compound, symmetry, case, method, remark, cell volume per atom [Å³ per atom], measured
caesium hexafluorobromate, R3̄m, +1.5% biaxial strain in the (11-20) plane, PBEsol, -, 19.7, unstrained CsBrF6 (R-3): volume = 17.48 Å³/atom (diffraction)
LuP₂Ti₂Zr, I4mm, -, LDA, -, 16.2, -
In₂NiPdTi₂Zn₂, P4̄m2, -, HISS, -, 15.6, -
vanadium(II) selenide, P6₃/mmc, -2.4% biaxial strain in the (0001) plane, PBEsol, not the ground state, 16.2, unstrained VSe (P63/mmc): volume = 16.59 Å³/atom (diffraction)
Al₃Pd₂Sr, P6/mmm, -, LAK, -, 19.4, -
MgBe5S2Te4, P3m1, -1.5% uniaxial strain along [0001], r2SCAN, -, 21.2, -
rock-salt SrO, Fm-3m, -, TM, -, 17.3, "volume = 17.19 Å³/atom (298 K, diffraction)"
TaPd3, Fmmm, -, PET-OMat-S (machine-learned potential), -, 15.6, TaPd3 (I4/mmm): volume = 15.01 Å³/atom (diffraction)